## BaSrAl4O8 (P-31m)
DD-r²SCANH results
calculated bandgap energy: 7.96 eV

## cubic boron arsenide
LDA results
formation energy per atom: -0.03 eV per atom

## InGa7Se5S3 (P3m1)
r2SCAN results
calculated bandgap energy: 1.52 eV

## Cs2HfCl4Br2 (C2/m)
HSE06 results
remark: doubtful
orientationally averaged effective hole mass (harmonic average): 3.143 m_0

## TaMo2S3Se3 (Cm)
r²SCAN+rVV10 results
formation energy per atom: -0.87 eV per atom

## Ti3MoAl2 (P-3m1)
MS-PBEl results
remark: doubtful: it includes the strain energy of another functional's geometry
formation energy per atom: -0.38 eV per atom

## Pd3Te8 (R-3), +1.6% strain applied along the [0001] axis
AM05 results
mean density of states in a window of roughly ±0.4 eV centred on E_F: 0.528 states/eV per atom

## Au4CuZnGa2 (P4/mmm)
PBEsol results
mean density of states in a window of roughly ±0.2 eV centred on E_F: 0.294 states/eV per atom

## CuSnBi (I4mm)
N12-SX results
calculated bandgap energy: 0.00 eV

## RbKCuP (P21/m)
mBJ results
remark: doubtful
orientationally averaged effective hole mass (harmonic average): 3.285 m_0

## C5H5BrIN (P21/m)
HISS+SOC results
calculated smallest direct gap: 3.288 eV

## Hf4ZrMn5 (P4/mmm)
PET-OMat-S (machine-learned potential) results
formation energy per atom: -0.15 eV per atom

## MnNi2InN (P4/mmm)
MACE-MPA-0 (machine-learned potential) results
mean atomic volume: 12.2 Å^3/atom

## Cu2SiSe3 (Cm), Imm2-ordered
r2SCAN results
mass density: 5.236 g cm⁻³
mean distance to the closest neighbouring atom: 2.327 Å
observed: Cu2SiSe3 (β, monoclinic, Cc): density = 5.237 g/cm³ (X-ray density)

## neptunium trichloride (P6_3/m), +0.5% strain applied along the [0001] axis
PBEsol results
mean atomic volume: 24.1 Å^3/atom
observed: unstrained NpCl3 (P63/m): volume = 25.36 Å³/atom (diffraction)

## Zn2In2N2SO (Pm)
PBEsol results
mean atomic volume: 15.6 Å^3/atom